formula  space group  case  theory  theoretical minimum direct band gap [eV]  observed
Br1 Te1 Tl3  C2/m  (100) plane strained biaxially by -1.5%  HLE17  1.589  -
Br3 Cl1 Hf2 S4  P1  -  DD-r2SCANH  3.378  -
Ga4NP2As  Cm  +2.4% biaxial strain in the (001) plane, other dimensions held  HSE  0.370  -
stibnite antimony trisulfide  -  (001) plane strained biaxially by +1.5%  HSE06+D3(BJ)  1.925  unstrained Sb2S3 (Pnma): smallest direct gap = 1.72 eV (single crystal, direct, optical absorption)
LiInS2  P-4m2  -  TM  2.123  LiInS2 (orthorhombic wurtzite-type (beta-NaFeO2 type), Pna21): band gap = 3.57 eV (single crystal, 300 K, optical absorption edge)
Ag2Cu2TiTe4  I-42m  +1.5% biaxial strain in the (001) plane, other dimensions held  WC  1.067  -
Mg3SSe2  Immm  +2% biaxial strain in the (001) plane, other dimensions held  DD-RSH-CAM  3.188  -
Mg2SiO4  Cmc21  +2.4% biaxial strain in the (001) plane, other dimensions held  HSE  6.215  unstrained Mg2SiO4 (forsterite, Pnma): band gap = 8.7 eV (300 K, normal-incidence specular reflectance)